Calculated properties

When aluminum vanadate (space group #216) is calculated with LDA+U (remark: without LO-TO splitting), the highest Γ-point phonon frequency is 1059 1/cm. When SnGeS4 (space group I-4) (+1.5% biaxial strain in the (100) plane) is calculated with PET-OMAD-S (machine-learned potential) (remark: without LO-TO splitting), the highest Γ-point phonon frequency is 380 1/cm. We ran PET-OMat-S+D3(BJ) (machine-learned potential) on MoSTe (space group #8) (uniaxial [010] strain of +3%) (remark: without LO-TO splitting) and found that its highest Γ-point phonon frequency is 412 1/cm. When BiLiS₂ (space group #166) ((0001) biaxial strain, ε = -1.5%) is calculated with GGA-PBEsol (remark: without LO-TO splitting), the highest Γ-point phonon frequency is 276 1/cm. We ran HSE on CaPbSr₂Te₄ (space group #10) (remark: without LO-TO splitting) and found that its highest Γ-point phonon frequency is 174 1/cm. When TaNbPt (space group Fmmm) is calculated with GGA-PBEsol (remark: without LO-TO splitting), the highest Γ-point phonon frequency is 275 1/cm. When HfPtAl (space group P63/mmc) is calculated with GGA-PBEsol (remark: without LO-TO splitting), the highest Γ-point phonon frequency is 333 1/cm. We ran GGA-PBEsol on theta-dinickel silicide (remark: without LO-TO splitting) and found that its highest Γ-point phonon frequency is 407 1/cm. When CGe₃Si₆Sn₂ (space group #5) ((001) biaxial strain, ε = -0.8%) is calculated with GGA-PBEsol (remark: without LO-TO splitting), the highest Γ-point phonon frequency is 680 1/cm. When kesterite Cu₂MgSe₄Sn ([110]–[001] shear strain: +1.5%) is calculated with SevenNet-0 (machine-learned potential) (remark: without LO-TO splitting), the highest Γ-point phonon frequency is 256 1/cm. When monoclinic copper germanium sulfide (space group #9) ((001) biaxial strain, ε = -1.5%) is calculated with GGA-PBEsol (remark: without LO-TO splitting), the highest Γ-point phonon frequency is 402 1/cm. When fluorite-type PtSn2 (space group Fm-3m) (+2% biaxial strain in the (111) plane, other dimensions held) is calculated with optB88-vdW (remark: without LO-TO splitting), the highest Γ-point phonon frequency is 120 1/cm. We ran SG4 on Zn2SeTe (space group P3m1) (remark: without LO-TO splitting) and found that its highest Γ-point phonon frequency is 227 1/cm. When titanium monosulfide (space group #187) ([11̄00]–[0001] shear strain: +1.5%) is calculated with HSE (remark: without LO-TO splitting), the highest Γ-point phonon frequency is 399 1/cm. We ran MACE-MPA-0 (machine-learned potential) on BaO₃P (space group #160) (remark: without LO-TO splitting) and found that its highest Γ-point phonon frequency is 1128 1/cm. We ran GGA-PBEsol on CsMgCuSe2 (space group Cmme) (remark: without LO-TO splitting) and found that its highest Γ-point phonon frequency is 335 1/cm. When Ba2FeTaO6 (space group Fm-3m) is calculated with r²SCAN (remark: not the ground state; without LO-TO splitting), the highest Γ-point phonon frequency is 788 1/cm. We ran PET-OMAD-S (machine-learned potential) on Rb2YScSe4 (space group P2/m) (remark: without LO-TO splitting) and found that its highest Γ-point phonon frequency is 242 1/cm. We ran GGA-PBEsol on magnesium oxide (uniaxial [110] strain of +1.6%) (remark: without LO-TO splitting) and found that its highest Γ-point phonon frequency is 405 1/cm. Measurements on unstrained MgO (rocksalt, Fm-3m) find a highest zone-centre phonon of 396.5 cm⁻¹ (single crystal, 295 K, infrared reflectance). When NbTaSi2C4 (space group P3m1) is calculated with r²SCAN (remark: without LO-TO splitting), the highest Γ-point phonon frequency is 723 1/cm. When KLi₂P (space group #166) is calculated with PET-OMat-S (machine-learned potential) (remark: without LO-TO splitting), the highest Γ-point phonon frequency is 451 1/cm. We ran GGA-PBEsol on HfZr3Au8 (space group Immm) (remark: without LO-TO splitting) and found that its highest Γ-point phonon frequency is 203 1/cm. We ran GFN1-xTB (tight binding) on SiGe (space group P-6m2) (+1.2% shear strain between [0001] and [11-20]) (remark: without LO-TO splitting) and found that its highest Γ-point phonon frequency is 371 1/cm. Measurements on Si0.5Ge0.5 (diamond-type random alloy, Fd-3m) find a highest zone-centre phonon of 490 cm⁻¹ (film, 300 K, Raman scattering). We ran GGA-PBEsol on Nb₂W (space group #139) (remark: without LO-TO splitting) and found that its highest Γ-point phonon frequency is 233 1/cm. We ran PET-OMAD-S (machine-learned potential) on Pt4Pd (space group R-3m) (remark: without LO-TO splitting) and found that its highest Γ-point phonon frequency is 205 1/cm. We ran r²SCAN+D3(BJ) on AsCaClMg (space group #166) (remark: without LO-TO splitting) and found that its highest Γ-point phonon frequency is 302 1/cm. We ran GGA-PBEsol on Rh₅Ru (space group #65) (remark: without LO-TO splitting) and found that its highest Γ-point phonon frequency is 241 1/cm. We ran PET-OMat-S (machine-learned potential) on Hg₂S₄SeZn₃ (space group #44) (remark: without LO-TO splitting) and found that its highest Γ-point phonon frequency is 290 1/cm. When 3R-silver gallium oxide (uniaxial [112̄0] strain of +1%) is calculated with GGA-PBEsol (remark: without LO-TO splitting), the highest Γ-point phonon frequency is 651 1/cm. In experiments on unstrained AgGaO2 (3-layer polytype, R-3m), the highest zone-centre phonon is 674 cm⁻¹ (powder, Raman). When Ba₂IrO₆Zn (space group #225) is calculated with r²SCAN (remark: not the ground state; without LO-TO splitting), the highest Γ-point phonon frequency is 733 1/cm. When AsNbRu (space group #216) is calculated with PET-OMat-S+D3(BJ) (machine-learned potential) (remark: without LO-TO splitting), the highest Γ-point phonon frequency is 252 1/cm. When AsBe₄K₄P₃ (space group #44) is calculated with GGA-PBEsol (remark: without LO-TO splitting), the highest Γ-point phonon frequency is 624 1/cm.